compound  symmetry  system  functional  remark  calculated Eg [eV]  measured
Ag2GeTe4Zn  I-4  -  DFT-HSE06  -  0.86  -
CSSc2  R-3m  -  DFT-HSE06  -  0.19  -
Nd2Ti2O5Se2  I4/mmm  -  DFT-HSE06  4f levels left out  1.26  -
scandium tin telluride (Sc4SnTe4)  C2/m  -  r2SCAN+rVV10  -  0.00  -
C8Hf15N8Ta  P1  -  DFT (LDA)  -  0.00  -
lithium magnesium tin sulfide (Li2MgSnS4)  Pmn21  -  DFT-r2SCAN  -  2.84  -
GeLi5P3  C2/c  -  DFT-r2SCAN  -  0.00  -
CO56Si7V16  R-3  start: r²SCAN  GW (G0W0@r2SCAN)  -  4.02  -
copper tantalum oxide (CuTaO3)  C2/m  -  DD-RSH-CAM with spin-orbit coupling  -  4.06  CuTaO3 (R-3c): band gap 2.23 eV (powder, diffuse reflectance)
Sb4As2Se3  P-3m1  -  rev-vdW-DF2  -  0.00  -
ordered In0.125Ga0.875Sb  F-43m  start: HSE06  GW (G0W0@HSE06)  -  0.70  -
As3Ga5Te3  Cm  -  r2SCAN+rVV10  -  0.53  -